{"compound": "LuGa2AlO6", "space_group": "Cm", "system": "-1.5% biaxial strain in the (001) plane", "method": "PBE", "average volume per atom [Å³/atom]": 11.4}
{"compound": "Ga2TeSe", "space_group": "P-6m2", "method": "PBEsol+D3", "Voigt–Reuss–Hill shear modulus [GPa]": 19.41, "isotropic Young's modulus in the Voigt–Reuss–Hill (VRH) scheme [GPa]": 48.98, "second-order elastic constant C11 [GPa]": 81.05, "second-order elastic constant C12 [GPa]": 22.47, "second-order elastic constant C13 [GPa]": 18.48, "second-order elastic constant C33 [GPa]": 42.79}
{"compound": "B1 hafnium(III) nitride", "method": "r²SCAN", "remark": "without LO-TO splitting", "highest phonon wavenumber at q = 0 (without LO–TO splitting) [cm⁻¹]": 500}
{"compound": "Fe2O3", "space_group": "R-3c", "method": "r²SCAN", "DOS within ~0.2 eV of EF [states/eV per atom]": 0.913, "spin polarization near the Fermi level [%]": -33.57, "largest single-site spin moment (m_max) [μ_B]": 3.038, "observed": "Fe2O3 (α, corundum, R-3c): ordered moment 5 μB (for Fe, approximate, neutron diffraction)"}
{"compound": "Ti₂NbAl₉", "space_group": "C2/m", "method": "SCAN", "calculated band gap Eg [eV]": 0.00}
{"compound": "TiNb", "space_group": "Pm3̄m", "method": "PBE", "DOS within ~0.4 eV of EF [states/eV per atom]": 1.738}
{"compound": "Cu2ClI", "space_group": "Pmc21", "method": "GFN1-xTB (tight binding)", "average volume per atom [Å³/atom]": 25.1}
{"compound": "TiAlN₂", "space_group": "P4/mmm", "method": "PET-OMat-S (machine-learned potential)", "frequency of the lowest Γ-point optical mode (negative values denote imaginary frequencies) [cm⁻¹]": 255.7}
{"compound": "TiTaNb₂Co₈", "space_group": "R3m", "system": "+3% biaxial strain parallel to (0001)", "method": "TPSS", "DOS within ~0.4 eV of EF [states/eV per atom]": 1.529}
{"compound": "rock-salt zinc monosulfide", "space_group": "Fm3̄m", "method": "MACE-MPA-0 (machine-learned potential)", "total energy with respect to the P63mc structure (form 1) [meV per atom]": 311.1}
{"compound": "InHgO", "space_group": "Cmme", "system": "9 GPa", "method": "rSCAN", "DOS within ~0.2 eV of EF [states/eV per atom]": 0.324}
{"compound": "tantalum monosulfide", "space_group": "P6₃/mmc", "method": "PBEsol", "DOS within ~0.2 eV of EF [states/eV per atom]": 0.601, "average Fermi velocity [10⁵ m/s]": 5.941}
{"compound": "rock-salt caesium chloride", "method": "r²SCAN", "average volume per atom [Å³/atom]": 42.9, "observed": "volume 43.24 Å³/atom (diffraction)"}
{"compound": "AgPdAl₂", "space_group": "Fm3̄m", "system": "at the lattice parameters of LiPdAl₂", "method": "revPBE", "DOS within ~0.2 eV of EF [states/eV per atom]": 0.198, "average Fermi velocity [10⁵ m/s]": 12.86}
{"compound": "matlockite (PbFCl)", "space_group": "P4/nmm", "system": "-4.5% uniaxial strain parallel to [001]", "method": "GLLB-SC", "calculated min. direct gap [eV]": 5.995, "observed": "unstrained PbFCl (P4/nmm): band gap 5.2 eV (single crystal, reflection spectroscopy)"}
{"compound": "Ba₂ZrSnO₆", "space_group": "Fm3̄m", "method": "r²SCAN", "calculated min. direct gap [eV]": 4.837, "observed": "BaZr0.5Sn0.5O3 (alloy, Pm-3m): band gap 4.2 eV (UV-vis diffuse reflectance at room temperature)"}
{"compound": "WMo₂", "space_group": "Fmmm", "system": "+2% biaxial strain parallel to (100)", "method": "CHGNet 0.3.0 (machine-learned potential)", "energy difference ΔE with respect to the unstrained lattice [meV per atom]": 10.67, "average in-plane stress (tensile positive) [GPa]": 4.847}
{"compound": "CuZn4O5", "space_group": "I-4m2", "method": "PBEsol", "DOS within ~0.2 eV of EF [states/eV per atom]": 0.300, "spin polarization near the Fermi level [%]": -61.69, "largest single-site spin moment (m_max) [μ_B]": 0.558}
{"compound": "WMoO6", "system": "sheet, -0.8% biaxial strain in its plane", "method": "HSE06@PBE", "calculated min. direct gap [eV]": 3.692}
{"compound": "lead metastannate", "space_group": "Amm2", "method": "PBE", "E_form [eV atom⁻¹]": -1.24}
{"compound": "BaSiSO₆", "space_group": "F4̄3m", "method": "PBE", "ρ [g/cm^3]": 4.970, "⟨dNN⟩ [Å]": 1.877, "unit-cell parameter a [Å]": 7.320, "mean Si-site bond distance (CN = 6) [Å]": 1.886}
{"compound": "Cu5CoO4", "space_group": "Aea2", "method": "PBE+U", "largest single-site spin moment (m_max) [μ_B]": 2.630}
{"compound": "GeSi₅N₈", "space_group": "Pm", "system": "-0.75% biaxial strain parallel to (001)", "method": "PBE", "reciprocal of the direction-averaged inverse hole effective mass [m0]": 1.129, "energy difference ΔE with respect to the unstrained lattice [meV per atom]": 1.787, "average in-plane stress (tensile positive) [GPa]": -3.335}
{"compound": "NaCl-type yttrium monoantimonide", "method": "r2SCAN+rVV10", "DOS within ~0.2 eV of EF [states/eV per atom]": 0.114, "Voigt–Reuss–Hill shear modulus [GPa]": 40.71, "isotropic Young's modulus in the Voigt–Reuss–Hill (VRH) scheme [GPa]": 101.1, "second-order elastic constant C11 [GPa]": 158.2, "second-order elastic constant C12 [GPa]": 18.88, "second-order elastic constant C44 [GPa]": 27.98}